Simulation summary

Compound & Symmetry & Case & Method & Remark & Result & experimental value \\
\hline
In₂GeSiO₇ & Cm, no. 8 & (001)-plane biaxial strain: +3.6% & PBE+D3 & - & effective mass of electrons 0.28 m_e & - \\
Li3Cu5O4 & C2 & - & r2SCAN meta-GGA & - & orientationally averaged effective hole mass (harmonic average) 1.095 m_e & - \\
TiWAl6 & C2/m & - & EAM (force field) & doubtful: it relaxed to a cell whose proportions differ from the given one's by over 8% & volume 16.8 Å^3/atom & - \\
ZrTi₂O₆ & C2, no. 5 & - & WC & doubtful: it includes the strain energy of another functional's geometry & formation energy from the elements -3.05 eV/atom & - \\
alpha-Zr & P63/mmc & +3% biaxial strain in the (10-10) plane, other dimensions held & GGA-PBE & - & density of states within about 0.2 eV of the Fermi energy 1.095 states/eV per atom; E_strain 24.74 meV atom⁻¹; average in-plane normal stress (+ tensile, − compressive) 5.970 GPa & - \\
Cs₂PbSnI₆ & P4/m, no. 83 & (001)-plane biaxial strain: -2% & GGA-PBE & - & computed smallest valence-to-conduction band gap at the same k-point 0.597 eV & CsPb0.5Sn0.5I3 (alloy, Pnma): band gap 1.34 eV (film, optical absorption) \\
Ca₂Cr₂SiO₇ & P4̄2₁m, no. 113 & - & PBE+U & - & net magnetization 0.50 Bohr magnetons per atom & - \\
Ga-II & I4̄3d, no. 220 & - & GGA-PBE & - & volume 18.9 Å^3/atom & Ga (Cmcm): volume 18.63 Å³/atom (220 K, diffraction) \\
Ge₃SiO₈ & P2/m, no. 10 & (100)-plane biaxial strain: -1% & rigid-ion Morse (force field) & - & E_strain 3.197 meV atom⁻¹; average in-plane normal stress (+ tensile, − compressive) -5.662 GPa & - \\
MgCdZnO₃ & Cm, no. 8 & (001)-plane biaxial strain: +3% & GGA-PBE & - & computed smallest valence-to-conduction band gap at the same k-point 0.805 eV & - \\
Mg3CdZn2O6 & P3m1 & - & HSE06@PBE & - & computed bandgap energy 2.15 eV & - \\
Fe₃CoB₄ & Pc, no. 7 & - & GGA-PBE & doubtful: it includes the strain energy of another functional's geometry & ΔE relative to the Imm2 configuration 13.55 meV atom⁻¹ & - \\
rutile NbO₂ & - & - & MACE-MPA-0 (machine-learned potential) & - & lowest optical-branch frequency at the BZ center (negative for an imaginary mode) 98.78 cm⁻¹ & - \\
NiAgCu₂ & P3̄m1, no. 164 & - & PET-OMat-S (machine-learned potential) & - & formation energy from the elements 0.13 eV/atom & - \\
Ni₃Cu₃Sb₂ & Pmm2, no. 25 & - & r2SCAN meta-GGA & - & volume 13.4 Å^3/atom & - \\
MgZn₃S₂Se₂ & P3m1, no. 156 & external pressure of 8 GPa & GGA-PBEsol & - & volumetric strain -9.338 % & - \\